Simulation summary

1. ZnBaSb2 in P4/nmm, no. 129: r2SCAN+rVV10 density 6.23 g/cm^3, energy above the lowest-energy combination of other phases 6 meV per atom, cohesive energy 3.13 eV/atom, density of states at the Fermi energy 0.10 per eV per atom; vs experimental value: ZnBaSb2 (SrZnBi2 type, I4/mmm): density 6.12 g/cm³ (single crystal, X-ray density, X-ray diffraction)
2. Cs2CdP2O7 in C2/c: r²SCAN volume 15.7 A^3/atom
3. Pt2CaB in P6222, no. 180: r²SCAN electrical resistivity due to phonon scattering at room temperature in the direction of highest conductivity, calculated with r²SCAN 32.15 micro-ohm cm, resistivity anisotropy ρ_max/ρ_min (r2SCAN) 2.82, phonon-limited resistivity at 77 K from the Ziman formula (r2SCAN) 9.17 micro-ohm cm, phonon-limited (1/ρ)(dρ/dT) at room temperature 0.392 % per K, Drude relaxation time at room temperature (r2SCAN) 7.7 fs, plasma energy ħω_p (r2SCAN) 3.35 eV
4. Bi2BaLi2 in P4/nmm, no. 129: r2SCAN+rVV10, for the best-conducting or the mean polarisation ħω_p of the lowest plasmon (most conductive polarisation or polarisation average) 2.00 eV
5. La3Cu2Si4 in P-62m: r2SCAN+rVV10 E_f -0.78 eV/atom
6. Hg4B4O8·H2O in C2, no. 5: r²SCAN (remark: with a line 84% as strong at 173 cm⁻¹) position of the strongest Raman peak between 120 and 400 cm⁻¹ 144 cm^-1
7. CICl3 in R3m: r2SCAN+D4 net spin moment 0.00 μB/atom
8. Tb4N2Se3 in C2/m: r²SCAN density 7.18 g/cm^3, energy above the lowest-energy combination of other phases -17 meV per atom
9. PdBaH3 in Pm-3m, no. 221, temperature: 300: PET-OMAD, anharmonic (SCPH), on a structure that the potential relaxed and DFT didn't lowest static mode wavenumber in the superlattice at room temperature from SCPH using a machine-learned force field -152 cm^-1, SCPH static frequency of the lowest cell-doubling phonon at room temperature with an MLIP -152 cm^-1, degree of anharmonicity at room temperature with zero-point vibrations included (SCPH, ML potential) 0.58, degree of anharmonicity σ at room temperature from SCPH with a machine-learning interatomic potential, neglecting zero-point vibrations 0.44
10. CoTe2 in R-3m: r2SCAN+rVV10 density 7.43 g/cm^3, energy above the lowest-energy combination of other phases 48 meV per atom, cohesive energy 3.48 eV/atom, density of states at the Fermi energy 0.44 per eV per atom; vs experimental value: CoTe2 (marcasite, Pnnm): density 8 g/cm³ (from X-ray cell), cohesive energy 3.1 eV per atom (atomization enthalpy at 298 K, emf cell)
11. Li5NCl2 in I-4m2, no. 119: r2SCAN+D4 net spin moment 0.00 μB/atom
12. Ta9O25P in P4/n, no. 85: r²SCAN net spin moment 0.00 μB/atom
13. BiSCl (bismuth thiochloride) in Pnma, no. 62: HSE06 theoretical smallest valence-to-conduction band separation at the same k-point 2.31 eV; vs experimental value: band gap 1.9 eV (powder)
14. Ac2SrO4 in I-42d, no. 122: r²SCAN net spin moment 0.00 μB/atom
15. CaV2O6 in C2/m: r2SCAN+rVV10 frequency of the lowest Γ-point optical mode 101 cm^-1, highest optical phonon frequency for q → 0 including the nonanalytic term 1045 cm^-1, mean wavenumber of the polar vibrational modes 244 cm^-1
16. Rb2ZrF6 (rubidium hexafluorozirconate) in P-3m1, no. 164: r2SCAN+rVV10 static dielectric constant 7.2